Calculated properties

Compound & Symmetry & System & Theory & Remark & Theoretical band gap [eV] & observed \\
\hline
double perovskite Ba$_2$NiMoO$_6$ & - & - & hybrid DFT (HSE06) & - & 3.51 & - \\
4Hc-tantalum diselenide & - & [11$\bar{2}$0], [0001] shear strain component = +6.75% & DFT-LDA & - & 0.00 & unstrained TaSe2 (P63/mmc): band gap 0 eV (a metal, no gap) \\
tetragonal Na$_2$ZnSiSe$_4$ & No. 82 & 4 GPa & hybrid DFT (HSE06) & - & 3.32 & - \\
Hf2TiSiC4 & P3m1 & P3m1 order with 20% unlike pairs & GW (G₀W₀@HSE06) & - & 1.38 & - \\
UCo2Ni2In & P-4m2 & - & hybrid DFT (HSE06) & - & 0.00 & - \\
tetragonal LaCuZnGe$_2$ & No. 119 & - & r²SCAN+SOC & - & 0.00 & - \\
cubic RuPt & No. 221 & - & DFT (PBEsol) & - & 0.00 & - \\
orthorhombic KUCuSe$_3$ & No. 63 & - & hybrid DFT (HSE06) & doubtful & 2.09 & - \\